DFT results

formula	symmetry	system	expt.	theory	remark	result
tetragonal NbIr8	I4/mmm	-	-	DFT-r2SCAN	-	total magnetic moment per atom 0.0 Bohr magnetons per atom
monoclinic Ag3Zn2Ga	P2_1/m	-	-	DFT-r2SCAN	-	mean atomic volume 16 Å³ per atom
alpha-stannous telluride	-	-	SnTe (rock-salt, Fm-3m): band gap = 0.3 eV (0 K, direct)	QSGW	-	theoretical band-gap energy 0.5 eV
tetragonal cadmium oxyorthosilicate	P4_2/mcm	-	-	DFT-r2SCAN	-	mean atomic volume 13 Å³ per atom
cubic Mn3GeC	Pm-3m	-	-	DFT-r2SCAN	-	bulk modulus B 100 GPa
trigonal Sr2Bi3FeO12	P-31m	element: O	-	DFT-r2SCAN	-	E_f(V_O) at the surface -0.77 eV
BeAlRhO4	Pnma	-	-	DFT-HSE06	-	mean atomic volume 9 Å³ per atom
monoclinic FeCo47Si23B	Pm	-	-	DFT-r2SCAN	-	total magnetic moment per atom 0.6 Bohr magnetons per atom
hexagonal HfTaMn4	P-6m2	-	-	DFT-r2SCAN	-	bulk modulus B 105 GPa
trigonal Zr2CO2	P-3m1	-	-	DFT-r2SCAN	-	total magnetic moment per atom 0.0 Bohr magnetons per atom
monoclinic Pt2Bi5	C2/c	-	-	r²SCAN+rVV10	-	theoretical band-gap energy 0.0 eV
cubic Ti2FeCo3Ge2	Pn-3m	-	-	DFT-r2SCAN	-	G-modulus 103 GPa; modulus of elasticity 262 GPa
orthorhombic BaSrLaAlO5	Ima2	-	-	an estimate of Ce³⁺'s light (PBEsol ΔSCF and a learned potential's force constants)	-	estimated Stokes shift for trivalent cerium 0.27 eV; estimated bandwidth of each component of the Ce³⁺ emission doublet at 300 K 213 meV
orthorhombic Mn2AlO6	Pbcn	-	-	DFT-r2SCAN	-	formation energy per atom -2.2 eV atom⁻¹
Co2Ni3Pt6	I4/mmm	-	-	DFT-PBEsol	-	mass density 16.88 g/cm^3; E_compound − E_competing phases 8 meV per atom; total DOS at the Fermi energy 1.26 per eV per atom
trigonal CoPt2 (0001)	P-3m1	-	-	DFT-r2SCAN	-	surface energy per unit area 1.0 J/m2
triclinic Ca2Mo3O8	P-1	-	-	r²SCAN+U	the magnetic order is undecided	total magnetic moment per atom 0.2 Bohr magnetons per atom
Cs3GaNb4W4O24	P1	-	-	r²SCAN+U	-	mass density 5.72 g/cm^3
trigonal Ni2Ga2Ge (01-13)	P-3m1	spin polarisation off	-	DFT-r2SCAN	-	surface energy per unit area 1.1 J/m2
tetragonal RaRh2P4 (110)	I4/mmm	-	-	DFT-r2SCAN	-	surface energy per unit area 0.6 J/m2
tetragonal CuBe2AlTe4	I-42m	-	-	HSE06+D3	-	theoretical Eg (direct) 2.38 eV; bandgap calculated with spin–orbit coupling (SOC) 1.99 eV; mass density 5.42 g/cm^3; E_compound − E_competing phases 21 meV per atom
Rb2CdZnH2Te2	Pna21	-	-	an optimally tuned hybrid with spin-orbit coupling	-	theoretical band-gap energy 3.3 eV
hexagonal ZrMoC2	P6_3/mmc	-	-	DFT-r2SCAN	-	mass density 7.68 g/cm^3; E_compound − E_competing phases -8 meV per atom; crystal binding energy relative to isolated atoms 7.23 eV atom⁻¹; total DOS at the Fermi energy 0.03 per eV per atom
Ba4Ni4MoO3(PO4)(P2O7)3	P1	-	-	r²SCAN+U	the magnetic order is undecided	total magnetic moment per atom 0.0 Bohr magnetons per atom
trigonal Ir2Pt (0001)	P-3m1	sites: 2	-	the study of adsorption in the RPA (on RPBE's orbitals and structures)	-	E_top − E_other for CO (RPA, most favorable other site) -0.24 eV
orthorhombic Ca2TeO5	Pnma	-	-	DFT-HSE06	-	theoretical band-gap energy 3.9 eV
trigonal Zr11Rh4B25	P-3m1	-	-	DFT-r2SCAN	-	formation energy per atom -0.9 eV atom⁻¹
trigonal GaHfSe3	P-3m1	-	-	r²SCAN+rVV10	-	mass density 6.47 g/cm^3; E_compound − E_competing phases 2 meV per atom; crystal binding energy relative to isolated atoms 4.76 eV atom⁻¹
orthorhombic Ca5Y4Ge10	Cmmm	-	-	DFT-PBEsol	-	bulk modulus B 63 GPa
trigonal Ti4Sb2Se3S8	P3	-	-	r²SCAN+rVV10	-	bulk modulus B 25 GPa
trigonal Pt2B	P-3m1	-	-	vdW-DF-cx	-	formation energy per atom -0.1 eV atom⁻¹
cubic ceric oxide	-	-	formation enthalpy = -1089.4 kJ/mol, or -3.7636 eV/atom (298 K)	DFT-r2SCAN	-	formation energy per atom -3.7 eV atom⁻¹